DFT results

r2SCAN meta-GGA predicts that a neutral vacant Ti site in TiVCrMn intermetallic in F-43m, no. 216 (32-site supercell, all Δμ = 0 relative to the elemental phases) has a ΔEf of 3.77 eV.
r2SCAN+rVV10 predicts that the (100) surface plane of Ni2AuIn2 intermetallic in P4/mbm, no. 127 (film 3.4 angstroms in thickness) has a work function of 4.23 eV.
BLYP gives a neutral H interstitial in Y8Sn5Bi intermetallic in I-4, no. 82 (28-atom simulation cell) a DOS within ~0.4 eV of EF of 0.604 states/eV per atom.
HSE06 hybrid DFT predicts that Te substituting for Br (2-fold site) in KBr3 in R-3m (1 in 24) (remark: doubtful: the run may have ended in a false, metastable or unconverged electronic or spin state) has a ΔE_sub of 1.05 eV.
r2SCAN+D3(BJ) gives the (110) surface plane of TiVRuSn intermetallic in F-43m, no. 216 (film 6.7 angstroms in thickness) a DOS within ~0.2 eV of EF of 0.482 states/eV per atom, a spin polarization near the Fermi level of 66.27 % and a maximum local spin moment of 2.585 μB.
PET-OMat-S (machine-learned potential) gives the (110) surface of CdSn4Se5 in I4/mmm (11.8 Å film) a surface energy per unit area of 0.07 J m⁻².
HISS predicts that Se substituting for S (site 3 of 4) in KYGeS4 in P21 (1 in 16) has a computed maximum gap around the Fermi energy of 3.953 eV and a computed highest occupied to lowest unoccupied eigenvalue gap of 3.953 eV. In experiments on undoped KYGeS4 (P21), the band gap is 3.15 eV.
DFT-LDA predicts that ScNiAl intermetallic in P-62m, no. 189 (remark: doubtful) has a DOS within ~0.2 eV of EF of 0.756 states/eV per atom.
DFT-LDA gives Sb4As2Te3S in Cm (remark: doubtful: it includes the strain energy of another functional's geometry) an E_f of -0.05 eV atom⁻¹.
r2SCAN meta-GGA predicts that HfN (hafnium mononitride) in P6_3/mmc, no. 194 has a DOS within ~0.2 eV of EF of 0.251 states/eV per atom.
r2SCAN meta-GGA predicts that substitutional Sr on the Na site in sodium chromium fluoride (NaCrF6) in Fm-3m, no. 225 (1 in every 4 substituted) (remark: doubtful: the run may have ended in a false, metastable or unconverged electronic or spin state) has a DOS within ~0.4 eV of EF of 0.396 states/eV per atom.
r2SCAN meta-GGA predicts that Zr3ZnO in Cmcm has a volume of 16.9 Å³ per atom.